DFT results

[HSEsol+SOC] AlAuBaGe2 [I4mm]: density of states within about 0.2 eV of the Fermi energy = 0.291 states/eV per atom
[r2SCAN+D3(BJ)] CuLaS2 [P3m1]: calculated min. direct gap = 2.208 eV
[HSE06] Al2GaN3 [I-4m2], under uniaxial strain of +1.6% in the [100] direction: calculated min. direct gap = 4.482 eV [experiment: Al2GaN3 (alloy, P63mc): band gap 4.87 eV (film, optical transmittance and reflectance)]
[HSE06] Al3As5BGa [R3m], under biaxial strain of +0.75% in the (0001) plane: out-of-plane strain normal to (0001) = -0.334 %
[QSGW] CdI2-type Se2Sn, under uniaxial strain of +0.75% in the [1-100] direction: calculated min. direct gap = 2.056 eV [experiment: unstrained Se2Sn (CdI2 type, P-3m1): smallest direct gap 1.97 eV (single crystal, 77 K, allowed direct transitions, optical absorption edge)]
[TASK] AsN6PZn4 [Cm]: calculated min. direct gap = 3.644 eV
[r2SCAN] AuInMg4 [I422]: density of states within about 0.2 eV of the Fermi energy = 0.332 states/eV per atom
[PBEsol] tetragonal SiS2 [I-42d], +0.8% biaxial strain in the (110) plane: minimum optical phonon frequency ω_min at the Γ point (imaginary modes negative) = 112.5 cm-1, mean κ_lat (T = 300 K) = 10.52 W m⁻¹ K⁻¹, phonon thermal conductivity κph in the plane normal to c at 300 K = 9.430 W m⁻¹ K⁻¹, phonon thermal conductivity along the c-axis at 300 K = 12.69 W m⁻¹ K⁻¹, mean κ_lat of the monoisotopic crystal at T = 300 K = 10.68 W m⁻¹ K⁻¹
[BLYP] BaO3Pd [P6_3mc]: volume per atom = 16.5 Å³/atom
[HSE06] Al4As3GaP2 [R3m]: me* = 0.33 m_e
[r2SCAN] InAl2NAs2 [P3m1], -1% biaxial strain in the (0001) plane: strain energy per atom = 2.476 meV per atom, avg. in-plane stress (+ = tension) = -1.937 GPa
[HSE06] B3BiP2 [P3m1] (remark: doubtful: it includes the strain energy of another functional's geometry): formation energy per atom = 0.18 eV atom⁻¹